Calculations on TaMoN in P4/nmm with LAK yield a volume per atom of 12.7 Å³ per atom. As measured, it has a volume of 12.34 Å³/atom (diffraction).
With r²SCAN, we obtain for ordered MgNi5As1.5P0.5 in C2 (+1.5% (010) biaxial strain) a volume per atom of 13.1 Å³ per atom.
With r²SCAN, we obtain for CaIrO3-type iron sesquioxide (+1.2% (010) biaxial strain) a volume per atom of 9.8 Å³ per atom. In experiments on unstrained Fe2O3 (R-3c), the volume is 10.09 Å³/atom (diffraction).
With r²SCAN, we obtain for lanthanum chromate(V) in I4_1/a (ferromagnetic) a volume per atom of 13.4 Å³ per atom.
With r²SCAN+D4, we obtain for Zn3P2O8 in P-1 a volume per atom of 11.0 Å³ per atom. In the lab, Zn3P2O8 (C2/c) shows a volume of 12.80 Å³/atom (diffraction).
Calculations on Sc2Ni2Zn in Immm (-2.25% (010) biaxial strain) with r²SCAN yield a volume per atom of 15.3 Å³ per atom.
With r²SCAN, we obtain for ordered Sb2S0.5Se2.5 in C2/m a volume per atom of 29.1 Å³ per atom.
With r²SCAN, we obtain for ordered NaBa0.5Sr0.5BO3 in Cm (+2% (100) biaxial strain) a volume per atom of 13.2 Å³ per atom.
Calculations on ReNiSn in P-43m with r²SCAN yield a volume per atom of 16.8 Å³ per atom.
With PET-MAD-S 1.6 (machine-learned potential), we obtain for Sc3As2Te in P-3m1 a volume per atom of 22.2 Å³ per atom.
Calculations on Pb2SnSiSb4 in I-4 (at 3 GPa) with TM yield a volume per atom of 25.8 Å³ per atom.
Calculations on IrIn2 in Fm-3m with MACE-MPA-0 (machine-learned potential) yield a volume per atom of 21.9 Å³ per atom.
Calculations on chalcopyrite magnesium germanium diphosphide (at a pressure of 1.5 GPa) with PET-MAD-S 1.6 (machine-learned potential) yield a volume per atom of 21.7 Å³ per atom.
With WC, we obtain for chalcopyrite AGS (+3% uniaxial deformation along [100]) a volume per atom of 21.4 Å³ per atom. Experimentally, unstrained AgGaS2 (I-42d) has a volume of 21.15 Å³/atom (diffraction).
Calculations on LiNbO3-type zinc tin trioxide with GGA-PBEsol yield a volume per atom of 11.3 Å³ per atom.
Calculations on Ga4AlN2As3 in R3m (at a pressure of 10 GPa) with GGA-PBEsol yield a volume per atom of 16.1 Å³ per atom.